Simulation summary

According to PBEsol, KNa2CuO2 (I4/mmm, #139) has a ΔE_f of -1.11 eV/atom. At the RPA@r2SCAN level, ordered Zr1.5Ti0.5BiP (P3m1, #156) shows a ΔE_f of -1.02 eV/atom. According to vdW-DF, SrSnO3 (strontium stannate) (C2/m, #12) has a ΔE_f of -2.28 eV/atom. At the r²SCAN level, ScPd2 (Fddd, #70) shows a ΔE_f of -0.87 eV/atom. According to r²SCAN, Cu2ZnGeTe4 (I-42m) has a ΔE_f of -0.23 eV/atom. At the PBEsol level, SrInGeH (P3m1) shows a ΔE_f of -0.43 eV/atom. At the r2SCAN+D3(BJ) level, Nb3SeO8 (C2/m, #12) shows a ΔE_f of -1.93 eV/atom. At the r2SCAN+D3(BJ) level, ordered Cs1.25Rb0.75Te (Pm, #6) (remark: doubtful: it includes the strain energy of another functional's geometry) shows a ΔE_f of -1.24 eV/atom. According to TPSS, BaLaIr (P3m1) has a ΔE_f of -0.30 eV/atom. At the PBEsol level, Sn4Se3S (Cm) shows a ΔE_f of -0.34 eV/atom. According to LDA, MgHg2ZnTe4 (I-42m) has a ΔE_f of -0.37 eV/atom. According to HSE06, Sr2MgN6C6O6 (R-3, #148) has a ΔE_f of -1.25 eV/atom. According to r²SCAN, Cu2ZnSnSe3Te (Cm, #8) has a ΔE_f of -0.41 eV/atom. At the r2SCAN+rVV10 level, CrAuSe4 (P2/m, #10) shows a ΔE_f of -0.40 eV/atom. At the PET-MAD-S 1.6 (machine-learned potential) level, YHf2N3 (I4/mmm) shows a ΔE_f of -1.92 eV/atom. At the LDA level, GaGe (Cmc2_1, #36) shows a ΔE_f of 0.07 eV/atom. At the HSE06 level, LaAuZn2Si (Imm2) (remark: doubtful: it includes the strain energy of another functional's geometry) shows a ΔE_f of -0.59 eV/atom. According to r²SCAN, PdPt7Ge2 (Cm) has a ΔE_f of -0.25 eV/atom. At the r²SCAN level, SrNi2Zn3 (P6/mmm, #191) shows a ΔE_f of -0.22 eV/atom. According to LDA, TaWRu4Pt2 (I4/mmm, #139) (remark: doubtful: it includes the strain energy of another functional's geometry) has a ΔE_f of -0.33 eV/atom. According to AM05, ZrZnGa (C2/m, #12) (remark: doubtful: it includes the strain energy of another functional's geometry) has a ΔE_f of -0.53 eV/atom. At the SevenNet-l3i5 (machine-learned potential) level, Heusler MnCu2Sb shows a ΔE_f of 0.21 eV/atom. According to HSE06, Ti6PtAl (Pm-3, #200) has a ΔE_f of -0.46 eV/atom. According to LDA, AuGaTe2 (P1, #1) (remark: doubtful: it includes the strain energy of another functional's geometry) has a ΔE_f of -0.11 eV/atom. According to r²SCAN, Pd4Zn2CdSn (P4/mmm, #123) has a ΔE_f of -0.49 eV/atom. According to r²SCAN, Ag3BiS2Te2 (C2, #5) has a ΔE_f of -0.07 eV/atom. According to PET-OMat-S (machine-learned potential), VPt2Al (Fm-3m) has a ΔE_f of -0.58 eV/atom. At the HSE06 level, Pb2InTaO6 (lead indium tantalate) (P4/mmm, #123) shows a ΔE_f of -1.83 eV/atom. According to HSE06, Cs2PbSb2 (Ibam, #72) has a ΔE_f of -0.36 eV/atom. At the RPA@r2SCAN level, SrO (strontium oxide) (P6_3/mmc, #194) (P63/mmc symmetry prior to optimization) shows a ΔE_f of -2.94 eV/atom. Measurements on SrO (Fm-3m) find a formation enthalpy of -592 kJ/mol, or -3.068 eV/atom (298 K, Kubaschewski thermochemical tables). According to SCAN+rVV10, TlGaO2Cl2 (C2/c, #15) has a ΔE_f of -1.28 eV/atom. At the r²SCAN level, Ca2AgInSe4 (I-42m, #121) shows a ΔE_f of -1.25 eV/atom.